Computed values

Nb2Ru (P-3m1, trigonal) / HSE06 / mean atomic volume: 16.1 A^3/atom
LaCoPbN (P4/nmm) / N12 / mean atomic volume: 18.4 A^3/atom
Ba3Ni2O6 (I4/mmm, tetragonal), (100) in-plane biaxial strain of -1.6% / PBEsol (remark: doubtful) / mean atomic volume: 14.4 A^3/atom
CS2 (P42/mnm, tetragonal) / vdW-DF / mean atomic volume: 27.2 A^3/atom
VPt3 (P63/mmc, hexagonal) / MACE-MPA-0 (machine-learned potential) / mean atomic volume: 14.9 A^3/atom [experiment: VPt3 (Pm-3m): volume = 14.59 Å³/atom (diffraction)]
CuCAsS (R3m, rhombohedral) / HSE06 / mean atomic volume: 21.5 A^3/atom
SiS2 (P6322, hexagonal) / r2SCAN+D4 / mean atomic volume: 27.8 A^3/atom [experiment: SiS2 (I-42d): volume = 21.34 Å³/atom (diffraction)]
TiNb11 (Cmmm, orthorhombic) / r2SCAN / mean atomic volume: 17.9 A^3/atom
Ag6SbNbS8 (P-4m2, tetragonal) / HSE06 / mean atomic volume: 31.2 A^3/atom
NbSn4S8Se2 (P3m1, trigonal) / rev-vdW-DF2 / mean atomic volume: 22.8 A^3/atom
Zr3ScPt4Pd8 (I4/mmm) / r2SCAN / mean atomic volume: 16.0 A^3/atom
Ti3Cu4 (I4/mmm), -1.6% uniaxial strain along [001] / r2SCAN / mean atomic volume: 13.7 A^3/atom [experiment: unstrained Ti3Cu4 (I4/mmm): volume = 13.86 Å³/atom (diffraction)]
ScYSe3 (P21/m, monoclinic) / LDA / mean atomic volume: 24.7 A^3/atom
monoclinic InSe (C2/m) / rVV10 / mean atomic volume: 28.0 A^3/atom
Ca3Y (Cmmm, orthorhombic) / PBEsol / mean atomic volume: 37.1 A^3/atom
Zn2SiO4 (I-42d, tetragonal), at 7.5 gigapascals / r2SCAN / mean atomic volume: 10.8 A^3/atom [experiment: Zn2SiO4 (R-3) at ambient pressure: volume = 12.42 Å³/atom (diffraction)]